{"compound": "orthorhombic SiS2", "space_group": "Ibam", "system": "Rh substituting for Si, 10% Rh", "method": "HSE06 hybrid DFT", "remark": "doubtful", "calculated maximum bandgap in the neighbourhood of the Fermi energy [eV]": 1.429}
{"compound": "CrPSe4", "space_group": "P-1", "method": "HSE06 hybrid DFT", "calculated maximum bandgap in the neighbourhood of the Fermi energy [eV]": 1.383, "calculated gap between the highest occupied and lowest unoccupied levels [eV]": 1.383, "maximum spin magnetic moment on a single atom [μ_B]": 3.175}
{"compound": "Cd2HgTe3", "space_group": "Cm", "system": "neutral Cd vacancy defect (v_Cd) (site 2 of 4), supercell size: 36 atoms", "method": "r2SCAN+SOC", "calculated maximum bandgap in the neighbourhood of the Fermi energy [eV]": 0.445, "calculated gap between the highest occupied and lowest unoccupied levels [eV]": 0.000}
{"compound": "cristobalite-type PNO", "space_group": "I2_12_12_1", "method": "DD-RSH-CAM", "calculated maximum bandgap in the neighbourhood of the Fermi energy [eV]": 8.771, "calculated gap between the highest occupied and lowest unoccupied levels [eV]": 8.771}
{"compound": "GeSi2", "space_group": "P2/m", "system": "substitutional B on the Si site (B_Si) (next to 4 Si), 3.12% B substitution", "method": "HSE06 hybrid DFT", "calculated maximum bandgap in the neighbourhood of the Fermi energy [eV]": 0.969, "calculated gap between the highest occupied and lowest unoccupied levels [eV]": 0.000}
{"compound": "Cu3Ga3Se2Te4", "space_group": "Cc", "system": "substitutional S on the Se site (S_Se) (site 1 of 2), 1/4 substitution", "method": "r2SCAN meta-GGA", "calculated maximum bandgap in the neighbourhood of the Fermi energy [eV]": 0.485, "calculated gap between the highest occupied and lowest unoccupied levels [eV]": 0.485}
{"compound": "half-Heusler TiPtGe", "space_group": "F-43m", "system": "Mo substituting for Ti, 1 in 8", "method": "PBEsol+SOC", "remark": "doubtful: the moment doesn't fit the electron count, so bands are partly filled on this k-mesh", "calculated maximum bandgap in the neighbourhood of the Fermi energy [eV]": 0.483, "calculated gap between the highest occupied and lowest unoccupied levels [eV]": 0.000}
{"compound": "Ca4GeSe5", "space_group": "I4", "system": "neutral Ge antisite on the Ca site (Ge_Ca), supercell size: 30 atoms", "method": "DFT (PBEsol)", "calculated maximum bandgap in the neighbourhood of the Fermi energy [eV]": 1.927, "calculated gap between the highest occupied and lowest unoccupied levels [eV]": 1.927}
{"compound": "vacancy-ordered double perovskite Rb2TiBr6", "system": "neutral interstitial O atom (O_i), supercell size: 36 atoms", "method": "DFT (PBEsol)", "calculated maximum bandgap in the neighbourhood of the Fermi energy [eV]": 1.330, "calculated gap between the highest occupied and lowest unoccupied levels [eV]": 1.330}
{"compound": "InBiTe2", "space_group": "R3m", "system": "Hg substituting for In, 1 in 7", "method": "HSE06 hybrid DFT", "calculated maximum bandgap in the neighbourhood of the Fermi energy [eV]": 0.255, "calculated gap between the highest occupied and lowest unoccupied levels [eV]": 0.000}
{"compound": "RbBaRhF6", "space_group": "#216", "system": "K replacing Rb, sublattice concentration 1/4", "method": "DD-r2SCANH", "calculated maximum bandgap in the neighbourhood of the Fermi energy [eV]": 7.758, "calculated gap between the highest occupied and lowest unoccupied levels [eV]": 7.758}
{"compound": "InGa3P2As2", "space_group": "Pmm2", "system": "substitutional Sn on the In site (Sn_In) (next to 2 As and 2 P), 1/4 substitution", "method": "r2SCAN meta-GGA", "calculated maximum bandgap in the neighbourhood of the Fermi energy [eV]": 0.993, "calculated gap between the highest occupied and lowest unoccupied levels [eV]": 0.000}
{"compound": "Pd3NiS4", "space_group": "P4_2/m", "system": "neutral Pd vacancy defect (v_Pd) (site 1 of 2), supercell size: 32 atoms", "method": "HSE06 hybrid DFT", "calculated maximum bandgap in the neighbourhood of the Fermi energy [eV]": 0.828, "calculated gap between the highest occupied and lowest unoccupied levels [eV]": 0.000}
{"compound": "In4GaAl3N8", "space_group": "Cm", "method": "r2SCAN+rVV10", "calculated maximum bandgap in the neighbourhood of the Fermi energy [eV]": 1.175, "calculated gap between the highest occupied and lowest unoccupied levels [eV]": 1.175}
{"compound": "Cd3ZnO4", "space_group": "Pmn21", "system": "Hg substituting for Zn, 1 in 4", "method": "HSE06 hybrid DFT", "calculated maximum bandgap in the neighbourhood of the Fermi energy [eV]": 1.108, "calculated gap between the highest occupied and lowest unoccupied levels [eV]": 1.108, "experiment": "undoped Cd3ZnO4 (alloy, Fm-3m): optical gap = 2.8 eV"}
{"compound": "rock-salt CdSe", "system": "substitutional I on the Se site (I_Se), 1/16 substitution", "method": "HSE06 hybrid DFT", "calculated maximum bandgap in the neighbourhood of the Fermi energy [eV]": 0.212, "calculated gap between the highest occupied and lowest unoccupied levels [eV]": 0.000, "experiment": "undoped CdSe (P63mc): band gap = 1.7 eV (bulk)"}